DFT results

With r2SCAN, we obtain for Ba4N2HI (R-3m) a total (electronic + ionic) dielectric constant of 56. Calculations on 3R-AgAlO2 (-1.5% uniaxial strain parallel to [1-100]) with SOGGA11-X yield a calculated energy gap of 4.9 eV. In experiments on unstrained AgAlO2 (3-layer polytype, R-3m), the band gap is 3.2 eV (powder, diffuse reflectance).